First-principles data

PBEsol run on rocksalt scandium monosulfide in Fm3̄m, No. 225 finished: atomic volume = 17 A^3/atom; vs lab value: volume 17.23 Å³/atom (diffraction)
PBEsol run on orthorhombic barium bromide finished: atomic volume = 33 A^3/atom; vs lab value: volume 33.90 Å³/atom (diffraction)
PBEsol run on hexagonal close-packed lanthanum finished: atomic volume = 34 A^3/atom; vs lab value: La (Fm-3m): volume 37.03 Å³/atom (diffraction)
PET-OMat-S (machine-learned potential) run on intermetallic TaW₂ in P3̄m1, No. 164 finished: atomic volume = 17 A^3/atom